At the PBEsol level, YAg2In [Fm-3m] shows a resistivity at 300 K of 20 μΩ cm.
According to r2SCAN, PbTaS2 [P63/mmc] has a resistivity at 300 K of 21 μΩ cm.
According to PBEsol, calcium nickel nitride (CaNiN) [P4/mmm] has a resistivity at 300 K of 4 μΩ cm.
According to r2SCAN, Ti2InC MAX phase has a resistivity at 300 K of 12 μΩ cm. Experimentally, it has a resistivity of 20 μΩ cm (300 K).
At the r2SCAN level, A15 Nb3Os [Pm-3n] shows a resistivity at 300 K of 24 μΩ cm.
At the r2SCAN level, LaCuSb2 [P4/nmm] shows a resistivity at 300 K of 42 μΩ cm.
At the PBEsol level, ZrCuGeAs [P4/nmm] shows a resistivity at 300 K of 17 μΩ cm.
According to r2SCAN, CaNiAsH [P3m1] has a resistivity at 300 K of 16 μΩ cm.
At the PBEsol level, RuB [P-6m2] shows a resistivity at 300 K of 6 μΩ cm.
According to r2SCAN, C15 LaPt2 has a resistivity at 300 K of 28 μΩ cm.
At the PBEsol level, ordered TiSb0.5P0.5 [P63/mmc] shows a resistivity at 300 K of 29 μΩ cm.
According to PBEsol, Pd5HgP [P4/mmm] has a resistivity at 300 K of 10 μΩ cm.
According to r2SCAN, BaPt2Zn2 [I4/mmm] has a resistivity at 300 K of 17 μΩ cm.
At the PBEsol level, Co2NiSi6 [P-3m1] shows a resistivity at 300 K of 8 μΩ cm.
At the r2SCAN level, Li2LaPd2 [I4/mmm] shows a resistivity at 300 K of 16 μΩ cm.
At the r2SCAN level, LaB6 [Pm-3m] shows a resistivity at 300 K of 7 μΩ cm. When it is measured, the resistivity is 15 μΩ cm (CaB6 type).
According to r2SCAN, LaRhC2 [Amm2] has a resistivity at 300 K of 86 μΩ cm.
At the PBEsol level, lanthanum monosilicide (LaSi) [Cmcm] shows a resistivity at 300 K of 40 μΩ cm. Measurements on LaSi (Pnma) find a resistivity of 340 μΩ cm (293 K).
According to r2SCAN, ZrTa2Tc2Os [P3m1] has a resistivity at 300 K of 4 μΩ cm.
At the r2SCAN level, antiperovskite Lu3InN [Pm-3m] shows a resistivity at 300 K of 23 μΩ cm.
According to PBEsol, ThBi2 [P4/nmm] has a resistivity at 300 K of 17 μΩ cm.
At the r2SCAN level, Ni2ZnAl [Fm-3m] shows a resistivity at 300 K of 6 μΩ cm.
At the r2SCAN level, PdAu [I41/amd] shows a resistivity at 300 K of 4 μΩ cm. Measurements on PdAu (alloy, Fm-3m) find a resistivity of 23.53 μΩ cm (293 K, recommended value from a critical evaluation of measurements).
At the r2SCAN level, TiCu2P2 [P-3m1] shows a resistivity at 300 K of 30 μΩ cm.